[DFT-LDA] CoPd₂IrGe₈ (space group No. 5): calculated E_gap = 0.00 eV
[GW (G₀W₀@r2SCAN)] Ca₂ZnO₃ (space group No. 164): calculated E_gap = 5.12 eV
[DFT-LDA] SnPb₂TeO₄Br₂ (space group No. 38), (100) plane strained biaxially by -1.2%: calculated E_gap = 1.27 eV
[hybrid DFT (HSE06)] SrPbSn₂O₆ (space group No. 121), under biaxial strain of +3% in the (100) plane, other dimensions fixed: calculated E_gap = 2.47 eV
[r2SCAN+SOC] Au₄Ga₃Bi₃ (space group No. 156), under biaxial strain of +1% in the (0001) plane, other dimensions fixed: calculated E_gap = 0.00 eV
[r2SCAN+D3(BJ)] C6H4F4Br2P2 (space group P-1): calculated E_gap = 2.94 eV
[revPBE0] In₂Al₄As₃P₃ (space group No. 156), (0001) plane strained biaxially by +0.75%: calculated E_gap = 2.30 eV
[SCAN] Cu₃NbS₄ (space group No. 121), lattice parameters set to Cu₃NbSe₄ values: calculated E_gap = 0.53 eV
[DFT (PBEsol)] CrPt12Sn3 (space group P4/mmm): calculated E_gap = 0.00 eV
[N12] LuNi7O12 (space group Im-3): calculated E_gap = 0.00 eV
[hybrid DFT (HSE06)] Pb₃O₄ (space group No. 55), at 6 GPa: calculated E_gap = 1.76 eV; vs experiment: Pb3O4 (P42/mbc) at ambient pressure: band gap 2.1 eV (diffuse reflectance spectroscopy)
[DFT (r2SCAN)] Mg₂AuInS₄ (space group No. 121), (001) plane strained biaxially by +2%: calculated E_gap = 1.58 eV
[DFT (r2SCAN)] TiCr₅Ga₂ (space group No. 115), uniaxial [100] strain of +3%, laterally clamped: calculated E_gap = 0.00 eV
[r2SCAN+D3(BJ)-ATM] C₁₀H₆Cl₂CuI₄N₂ (space group No. 2) (remark: doubtful: the cells may be in different spin or electronic states, so their differences needn't come from the stated change): calculated E_gap = 1.33 eV
[PBE0] KHBr₂ (space group No. 140), +4.5% shear deformation between [001] and [100]: calculated E_gap = 6.16 eV
[r2SCAN+SOC] Sr₂Ga₂Bi (space group No. 65), (001) plane strained biaxially by +3%: calculated E_gap = 0.00 eV
[BLYP] Nb₃W₂ (space group No. 139): calculated E_gap = 0.00 eV
[SCAN+rVV10] SrPbSSe (space group R3m), on the lattice of SrCaSSe: calculated E_gap = 1.88 eV
[vdW-DF2] SmSF (space group No. 129): calculated E_gap = 0.00 eV; vs experiment: band gap 2.53 eV (optical absorption edge)
[DFT (r2SCAN)] Zr₂NbB₄ (space group No. 71), lattice parameters set to Ti₂NbB₄ values: calculated E_gap = 0.00 eV
[HISS] CaIn2Sb (space group P4/mmm): calculated E_gap = 0.00 eV
[r2SCAN0] AgCu2AsSO3 (space group Cm): calculated E_gap = 2.11 eV
[GW (G₀W₀@r2SCAN)] TlVF₈ (space group No. 38), under uniaxial strain of +1% in the [001] direction: calculated E_gap = 4.06 eV
[HISS] C2H6S2 (space group P212121), +4.5% shear strain between [100] and [010]: calculated E_gap = 5.93 eV
[LDA (VWN)] BaPbCoGe₂ (space group No. 107), lattice parameters set to BaPbRhGe₂ values: calculated E_gap = 0.00 eV
[TM] Sc₂Nb₆AsP₃ (space group No. 38): calculated E_gap = 0.00 eV
[hybrid DFT (HSE06)] Mg₃CdSn₂O₆ (space group No. 99): calculated E_gap = 0.94 eV
[r2SCAN+D4] C₁₂H₄F₄I₂O₂ (space group No. 2): calculated E_gap = 1.15 eV
[evGW0@r2SCAN] C₄H₁₂I₄N₂ (space group No. 2): calculated E_gap = 4.14 eV
[hybrid DFT (HSE06)] Ca2ZnWO6 (space group I4/m): calculated E_gap = 4.55 eV
[hybrid DFT (HSE06)] corundum-type Mg₄Ta₂O₉: calculated E_gap = 5.97 eV
[HISS] NpSn₃ (space group No. 123), under biaxial strain of +1.5% in the (100) plane, other dimensions fixed: calculated E_gap = 0.00 eV; vs experiment: unstrained NpSn3 (Pm-3m): band gap 0 eV (a metal, no gap)